Compound & Symmetry & Case & Method & Result & measured \\
\hline
tetragonal BaLaCo₄P₄ & P4/mmm & - & r2SCAN & formation enthalpy -0.9 eV/atom & - \\
orthorhombic La₂SeS₂ & Pnma & start: r²SCAN & GW (G0W0 from r2SCAN) & theoretical band gap 1.8 eV & - \\
hexagonal KIr₂In₉ & P6/mmm & - & r2SCAN & total magnetic moment per atom 0.0 Bohr magnetons per atom & - \\
delafossite AgCrO2 & R-3m & - & r2SCAN+rVV10 & total magnetic moment per atom 0.0 Bohr magnetons per atom & - \\
tetragonal ordered CdGa₀.₇₅Al₁.₂₅S₄ & I4̄ & - & r2SCANh & theoretical band gap 3.9 eV & - \\
monoclinic RbMgZr₂F₁₁ & Cm & - & r2SCAN & crystal density 4.08 g/cc; energy relative to competing phases 14 meV/atom; E_coh 5.46 eV/atom & - \\
cubic KCoCrF₆ & F4̄3m & - & r2SCAN+U & formation enthalpy -2.8 eV/atom & - \\
orthorhombic CsAgTe & Cmcm & - & HSEsol & theoretical Eg^dir 2.80 eV; crystal density 4.93 g/cc; energy relative to competing phases 79 meV/atom & - \\
monoclinic ordered Zr₀.₅Ti₀.₅O₂ & P2/c & - & HSE06 & formation enthalpy -3.4 eV/atom & ZrTiO4 (alloy, Pbcn): formation enthalpy = -2024 kJ/mol (298 K, oxide-melt solution calorimetry) \\
Sr2Ca3B3N6 & Fmmm & - & r2SCAN+rVV10 & volume per atom 15 Å³ per atom & - \\
La2CdGeO6 & R-3 & - & r2SCAN & crystal density 7.12 g/cc; energy relative to competing phases 52 meV/atom; E_coh 5.68 eV/atom & - \\
cubic Co₂FeS₄ & Fd3̄m & - & PBE & formation enthalpy -0.4 eV/atom & - \\